* Ti-V-Fe compound TiV2Fe [Immm]: PBEsol computed band gap 0.00 eV
* Ta-Ir-Ag-Al compound TaIrAgAl [F-43m]: PBEsol formation energy -0.27 eV/atom
* Pd-Co compound PdCo4 [C2/m]: EAM (force field) shear modulus (Hill average) 53.38 GPa, Young's modulus (Hill average) 145.3 GPa, Poisson's ratio (Hill average) 0.361, longitudinal speed of sound in a polycrystal 5.103 km/s, transverse speed of sound in a polycrystal 2.379 km/s, elastic Debye temperature 347.9 K
* TiSn2O6 [P-31m]: r2SCAN density 6.213 g/cm³, mean distance to the nearest neighbour 2.016 Å, lattice constant a 5.194 Å, lattice constant c 4.362 Å, mean distance from the Ti site to its 6 nearest neighbours 2.000 Å
* C3H20Cl2N2O5Pt [P-1], at 2 GPa: SCAN+rVV10 volume 7.9 Å³/atom [observed: C3H20Cl2N2O5Pt (P-1) at ambient pressure: volume = 9.32 Å³/atom (150 K, diffraction)]
* Mn-Fe-Co-Pd compound MnFe4Co2Pd [P4/mmm]: r2SCAN magnetic moment 2.43 μB/atom
* Sr-Mg compound SrMg5 [P6/mmm]: SevenNet-l3i5 (machine-learned potential) bulk modulus 29 GPa
* Ta-V-Mo compound Ta3V2Mo4 [P-3m1]: optPBE-vdW (remark: doubtful) density of states within about 0.2 eV of the Fermi level 0.783 states/eV per atom
* lanthanum rhodium hydride (LaRhH6) [R-3m]: optB86b-vdW (remark: doubtful) electron effective mass 0.59 m_e
* Zr2V2SiGe [I4mm]: HSE06 (remark: doubtful: it includes the strain energy of another functional's geometry) formation energy -0.84 eV/atom
* Ti2TaMoCu2 [P4mm]: HSE06 volume 15.1 Å³/atom
* lanthanum cobalt bismuth antimonide (La4CoBiSb) [Amm2], +3% strain applied along the [100] axis: HSE06 density of states within about 0.2 eV of the Fermi level 0.533 states/eV per atom, energy relative to the unstrained cell 6.497 meV/atom, uniaxial stress, positive in tension 2.184 GPa